DFT results

Formula & Symmetry & Case & Functional & Result & lab value \\
\hline
cubic Rb2AgGaF6 & Fm-3m & - & TASK & calculated Eg^dir − Eg (TASK) 0.00 eV & - \\
cubic Rb2SeBr6 & Fm-3m & - & DFT-HSE06 & calculated direct gap Eg^dir 2.68 eV & - \\
CsTlSn2Se6 & P1 & - & r²SCAN+rVV10 & total magnetic moment per atom 0.00 Bohr magnetons per atom & - \\
monoclinic cesium tetrachloroaurate(III) & C2/c & - & r²SCAN+rVV10 & heat of formation -1.21 eV atom⁻¹ & - \\
monoclinic lithium tetrafluoroaurate & C2/m & - & DFT-r2SCAN & mass density 5.98 g cm⁻³; energy relative to competing phases 24 meV per atom; crystal binding energy relative to isolated atoms 3.31 eV atom⁻¹ & - \\
NO2 & R3m & start: HSE06 & derived from G0W0 from HSE06 & one-shot GW bandgap correction ΔEg on top of HSE06 1.65 eV & - \\
monoclinic Fr3AlCl6 & P2_1/m & - & a fit to the RPA's screening (on r²SCAN's bands) & screening parameter 1.24 Å⁻¹ & - \\
Y2GaGe2 & P4/mbm & - & DFT-r2SCAN & mass density 6.01 g cm⁻³; crystal binding energy relative to isolated atoms 4.56 eV atom⁻¹; total DOS at the Fermi energy 0.415 per eV per atom & - \\
orthorhombic calcium magnesium silicide & Pnma & - & DFT-r2SCAN & volume 22.7 Å3/atom & volume = 22.93 Å³/atom (296 K, diffraction) \\
orthorhombic LiCo2AlO4 & Pmn2_1 & - & r²SCAN+U & volume 11.0 Å3/atom & - \\
tetragonal NaScS2 & I4_1/amd & - & DFT-r2SCAN & total magnetic moment per atom 0.00 Bohr magnetons per atom & - \\
triclinic PbMo6Se6S2 & P1 & - & DFT-r2SCAN & volume 21.1 Å3/atom & - \\
orthorhombic SrCaRh & Pnma & - & DFT-PBE & calculated band gap 0.00 eV & - \\
KSbTe2 & R-3m & - & DFT-r2SCAN & mass density 4.82 g cm⁻³; crystal binding energy relative to isolated atoms 2.60 eV atom⁻¹ & - \\
cubic europium dibromide & Fm-3m & - & r²SCAN+rVV10 & volume 32.3 Å3/atom & - \\
orthorhombic Pd2SeCl2 & Imm2 & - & r²SCAN+rVV10 & mass density 5.64 g cm⁻³; energy relative to competing phases 110 meV per atom; crystal binding energy relative to isolated atoms 3.31 eV atom⁻¹; total DOS at the Fermi energy 0.47 per eV per atom & - \\
orthorhombic sodium metaborate & Pnma & - & DFT-r2SCAN & heat of formation -2.39 eV atom⁻¹ & NaBO2 (R-3c): formation enthalpy = -2.53 eV/atom (298.15 K) \\
monoclinic KFe2TcS4 & Cm & - & r²SCAN+rVV10 & calculated band gap 0.26 eV & - \\
beta-indium monoselenide & - & - & DFT-r2SCAN & calculated band gap 0.95 eV & band gap = 1.27 eV (300 K, optical absorption) \\
cubic K2BiIO6 & Fm-3m & - & DFT-PBE & heat of formation -1.02 eV atom⁻¹ & - \\
LiVCl3 & P6322 & - & r²SCAN+U+rVV10 & largest atom-resolved magnetic moment 2.43 Bohr magnetons; Js 0.00 T; min(E_non-FM) − EFM -134 meV per magnetic atom & - \\
tetragonal BaGaSn & I4_1md & - & DFT-r2SCAN & volume 31.7 Å3/atom & - \\
MoMnP2 & P63/mmc & - & DFT-r2SCAN & mass density 6.33 g cm⁻³; energy relative to competing phases 2 meV per atom; crystal binding energy relative to isolated atoms 4.54 eV atom⁻¹; total DOS at the Fermi energy 0.44 per eV per atom & - \\
Na2MgNi6O14 & C2 & - & r²SCAN+rVV10 & heat of formation -1.27 eV atom⁻¹ & - \\
cotunnite-type titania & Pnma & - & DFT-r2SCAN & bulk modulus 169 GPa & TiO2 (tetragonal): bulk modulus = 206 GPa (polycrystal, 293 K, isotropic average from single-crystal data) \\
hexagonal Cs3Fe2F9 & P6_3/mmc & - & r²SCAN+U & volume 19.8 Å3/atom & volume = 18.45 Å³/atom (diffraction) \\
trigonal Rb2Li2Lu2O5 & P3m1 & - & r²SCANh & volume 14.3 Å3/atom & - \\
TlScTe2 & R-3m & - & DFT-HSE06 & total magnetic moment per atom 0.00 Bohr magnetons per atom & - \\
Ag2PdI6 & P-31m & - & DFT-HSE06 & calculated band gap 0.09 eV & - \\
rhombohedral Fe3Co2 & R-3m & - & DFT-r2SCAN & volume 11.4 Å3/atom & - \\
Ba3MgTa2O9 & P-3m1 & - & DFT-PBE & total magnetic moment per atom 0.00 Bohr magnetons per atom & - \\
orthorhombic Tl2HgBr4 & Pbam & - & DFT-PBEsol & heat of formation -0.64 eV atom⁻¹ & - \\